CdZnW2O8 (#3) / PET-MAD-S 1.6 (machine-learned potential) / lowest zone-center optical phonon frequency (negative if imaginary): 63.02 cm^-1
Sr3CuFe2O6 (#123), +2.25% uniaxial strain along [100] / PBE / net magnetization: 0.56 Bohr magnetons per atom
Cd4HgSe5 (I-4m2) / Stillinger-Weber (force field) / volume per atom: 27.8 Å^3/atom
AuCuSn2 (#156), -3.6% biaxial strain in the (0001) plane / r2SCAN / density of states within about 0.4 eV of the Fermi energy: 0.322 states/eV per atom / ⟨σ∥⟩ (tension positive): -6.288 GPa
NaLiCl2 (#123) / LDA / elastic tensor component C13: 14.82 GPa / elastic tensor component C33: 74.38 GPa / elastic tensor component C44: 16.73 GPa / Voigt-Reuss-Hill Poisson ratio ν_VRH: 0.247 / polycrystalline longitudinal sound velocity: 5.264 km s⁻¹ / shear sound speed (polycrystalline): 3.051 km s⁻¹
hexagonal GeO2, +2.4% biaxial strain in the (0001) plane, other dimensions held / PBE / lowest zone-center optical phonon frequency (negative if imaginary): 103.2 cm^-1 / average high-frequency dielectric constant: 3.058 / long-wavelength refractive index n∞ averaged over polarisation directions: 1.749 / birefringence n∥ − n⊥ relative to the optic axis: 0.020 [experiment: unstrained GeO2 (P42/mnm): electronic permittivity = 4.4 (along c); unstrained GeO2 (hexagonal, P3121): size of the birefringence = 0.04; unstrained GeO2 (quartz, P3121): refractive index = 1.735]
Ge3SSe2 (Immm) / PBEsol / enthalpy of formation: -0.25 eV/atom
YScGa4N6 (#8) / GLLB-SC / theoretical E_gap: 4.19 eV
AsTaO4 (#52) / PBE / theoretical density: 6.414 g/cm3 / avg. NN distance rNN: 1.876 Å / lattice parameter a: 5.519 Å / b: 11.85 Å / lattice parameter c: 5.067 Å / closest interatomic contact involving tantalum: 1.902 Å
PbFe2SnO6 (#225) / PBE+U / net magnetization: 0.82 Bohr magnetons per atom
MnCoNi6 (#12) / LDA / density of states within about 0.2 eV of the Fermi energy: 1.519 states/eV per atom / spin polarisation near the Fermi level: -47.85 % / maximum local spin moment: 2.949 μ_B
TaSe2, sheet, -1% biaxial strain in its plane / PBE / theoretical E_gap: 0.00 eV